Simulation summary

crystal, symmetry, functional, E_form [eV atom⁻¹], experimental value
LiNaO4W, P4122, r2SCAN, -2.36, -
CaK2O12Sb4, R-3, r2SCAN, -1.91, -
CsBO2, Cmc21, r2SCAN+rVV10, -2.43, "CsBO2 (R-3c): formation enthalpy = -972 kJ/mol, or -2.519 eV/atom (298 K)"
In3S4Ta, I-43m, r2SCAN+rVV10, -0.65, -
In2PoPt8, P4/mmm, r2SCAN, -0.30, -
B2 AlIr, Pm-3m, r2SCAN+rVV10, -1.02, "formation enthalpy = -185 kJ/mol (give or take 0.018, by direct synthesis calorimetry)"
AgOSc3, Pm-3m, r2SCAN, -1.44, -
Cu2P2Zr, P-3m1, r2SCAN, -0.78, -
MgO6PbTe, P312, r2SCAN, -1.49, -
Pr2Ni2Sn, Immm, r2SCAN, -0.49, -
CsPb4Pt, P4/nbm, PBE, -0.20, -
Ca3La8N9H2, C2/m, r2SCAN+rVV10, -1.38, -
Zr2BBr2, R-3m, rev-vdW-DF2, -1.22, -
AlPt2Zn, Fm-3m, r2SCAN, -0.81, -
Ni12Sn3Te2, I-4m2, r2SCAN, -0.10, -
Bi2CdO4, R-3m, HSE06+D3, -0.98, -
LaRh2Si2, I4/mmm, r2SCAN, -1.13, -
Ti2Rh, I4/mmm, PBE, -0.62, -
Ba2MgAl4Si, Pmmn, PBE, -0.27, -
LaPd2Al, Pnma, r2SCAN, -0.91, -
NaNbO2, P63/mmc, r2SCAN+rVV10, -2.54, -
Th3P4-type zirconium(IV) nitride, -, r2SCAN+rVV10, -1.84, -
orthorhombic lanthanum gallate, Pnma, r2SCAN, -2.97, -
TiAl3-type Pd3Tl, I4/mmm, r2SCAN, -0.24, -
CsCl-type AgLa, Pm-3m, r2SCAN, -0.26, -
As2VZr2, P4/nmm, PBEsol, -1.01, -
full-Heusler AlFe2V, -, r2SCAN, -0.26, -
AlBe2LiO4, R-3m, r2SCAN, -2.94, -
KNdBe4P4, P-3m1, r2SCAN, -0.69, -
I2Lu2Si, R-3m, r2SCAN+rVV10, -1.24, -
NdRhIr2B2, Cmmm, r2SCAN, -0.72, -
BiCuO2, C2/c, r2SCAN+rVV10, -0.92, -